{"compound": "Sc3Al5N8", "space_group": "#6", "method": "DFT (PBE)", "remark": "doubtful: it includes the strain energy of another functional's geometry", "heat of formation [eV per atom]": -1.42}
{"compound": "Y2MnNiO6", "space_group": "#187", "method": "DFT (PBEsol)", "heat of formation [eV per atom]": -2.44}
{"compound": "YVCoAu", "space_group": "Amm2", "method": "DFT (PBEsol)", "remark": "doubtful: it includes the strain energy of another functional's geometry", "heat of formation [eV per atom]": -0.04}
{"compound": "Ru2NbN3", "space_group": "P-3m1", "method": "SevenNet-0 (machine-learned potential)", "remark": "doubtful: it relaxed to a cell whose proportions differ from the given one's by over 8%", "heat of formation [eV per atom]": 0.04}
{"compound": "CsCuVN2", "space_group": "#115", "method": "SevenNet-0 (machine-learned potential)", "heat of formation [eV per atom]": -0.20}
{"compound": "Ag4PdNiSn2", "space_group": "#6", "method": "DFT (PBEsol)", "heat of formation [eV per atom]": -0.10}
{"compound": "InNbC2", "space_group": "#186", "method": "DFT (PBE)", "heat of formation [eV per atom]": 0.49}
{"compound": "CaNi2SbBi", "space_group": "P4/nmm", "method": "DFT (PBE)", "heat of formation [eV per atom]": -0.39}
{"compound": "W2VSi6", "space_group": "#12", "method": "DFT (PBE)", "heat of formation [eV per atom]": -0.37}
{"compound": "YTaO4", "space_group": "P-4m2", "method": "RPBE", "remark": "doubtful: it includes the strain energy of another functional's geometry", "heat of formation [eV per atom]": -2.79, "measured": "YTaO4 (M' monoclinic, P2/c): formation enthalpy -2067 kJ/mol (powder, 298 K, oxide melt solution calorimetry with literature oxide enthalpies)"}
{"compound": "Ca2TiSnO6", "space_group": "#38", "method": "DFT (PBEsol)", "heat of formation [eV per atom]": -2.68}
{"compound": "NbNiGe2Si2", "space_group": "#22", "method": "DFT (PBE)", "heat of formation [eV per atom]": -0.03}
{"compound": "NbReS4", "space_group": "P-6m2", "method": "DFT (PBE)", "remark": "doubtful: it includes the strain energy of another functional's geometry", "heat of formation [eV per atom]": -0.74}
{"compound": "MoAg", "space_group": "#187", "method": "DFT-LDA", "remark": "doubtful: it includes the strain energy of another functional's geometry", "heat of formation [eV per atom]": 0.48}
{"compound": "MnSnNBi", "space_group": "P3m1", "method": "MACE-MPA-0 (machine-learned potential)", "remark": "not the ground state; doubtful: it relaxed to a cell whose proportions differ from the given one's by over 8%", "heat of formation [eV per atom]": 0.27}
{"compound": "CeAsS", "space_group": "#129", "method": "r2SCAN meta-GGA", "remark": "doubtful: it includes the strain energy of another functional's geometry", "heat of formation [eV per atom]": -1.78}
{"compound": "Li2TaNbO6", "space_group": "#123", "method": "DFT-LDA", "heat of formation [eV per atom]": -2.89}
{"compound": "Co3NiSi8", "space_group": "#65", "method": "DFT-LDA", "heat of formation [eV per atom]": -0.60}
{"compound": "Hg4SSe2Te", "space_group": "#156", "method": "LAK", "remark": "doubtful: it includes the strain energy of another functional's geometry", "heat of formation [eV per atom]": 0.00}
{"compound": "PbHgTe2", "space_group": "#156", "method": "PBE+D3", "heat of formation [eV per atom]": -0.21}
{"compound": "MgV2O4", "space_group": "#88", "method": "PBE+U", "heat of formation [eV per atom]": -2.73}
{"compound": "Ga2AlPAs2", "space_group": "#119", "method": "DFT (PBEsol)", "heat of formation [eV per atom]": -0.37}
{"compound": "Sr2ZrTiO6", "space_group": "#87", "method": "r2SCAN+rVV10", "heat of formation [eV per atom]": -3.58}
{"compound": "In5GaAlN7", "space_group": "R3m", "method": "r2SCAN meta-GGA", "remark": "doubtful: it includes the strain energy of another functional's geometry", "heat of formation [eV per atom]": -0.29}